Calculated properties

When Cd2HgMg2S4Se [C2] (C2 order with 50% unlike pairs) is calculated with DFT-PBEsol, the volume is 19.7 Å3/atom.
We ran DFT (r2SCAN) on Ba2Zn2Pb [C2/c] and found that its volume is 31.8 Å3/atom.
We ran DFT (r2SCAN) on MoNi5 [P-62m] and found that its volume is 11.2 Å3/atom.
When C12H4N4S3 [Pna21] is calculated with r2SCAN+D3(BJ), the volume is 12.2 Å3/atom. As measured, it has a volume of 12.41 Å³/atom (173 K, diffraction).
We ran DFT (r2SCAN) on Hf₃ZrO₈ [P4̄m2] (-2% isotropic strain within the (001) plane) and found that its volume is 10.7 Å3/atom.
When Hf6C [P-31m] is calculated with hybrid DFT (HSE06), the volume is 20.4 Å3/atom.
We ran TPSS on SnGe₃Si₆ [I4̄m2] and found that its volume is 22.6 Å3/atom.
When iron(III) oxybromide (FeOBr) [P2/c] is calculated with rVV10, the volume is 17.9 Å3/atom.
When UAsSe [P4/nmm] is calculated with DFT (r2SCAN), the volume is 23.2 Å3/atom. As measured, UAsSe (P4/nmm) has a volume of 22.11 Å³/atom (diffraction).
We ran DFT-PBEsol on MoGa₂ [P6₂22] and found that its volume is 17.4 Å3/atom.
We ran MACE-MPA-0 (machine-learned potential) on SrRu2Ga2 [I4/mmm] and found that its volume is 20.3 Å3/atom.
When Pb₃SnS₄ [C2/c] (-1.5% uniaxial deformation along [001]) is calculated with hybrid DFT (HSE06), the volume is 25.9 Å3/atom.
We ran HSE03 on Pt₄In [Imma] and found that its volume is 16.2 Å3/atom.
When WMoRuNi [Pmm2] (+1.6% uniaxial deformation along [010]) is calculated with PET-OMat-S (machine-learned potential), the volume is 14.2 Å3/atom.
We ran DFT (r2SCAN) on Zr₆TiV₃Ag₂ [Cmmm] (remark: doubtful) and found that its volume is 19.8 Å3/atom.
We ran DFT (r2SCAN) on Hf₂TiO₅ [Cmc2₁] (at 6 GPa) and found that its volume is 13.2 Å3/atom.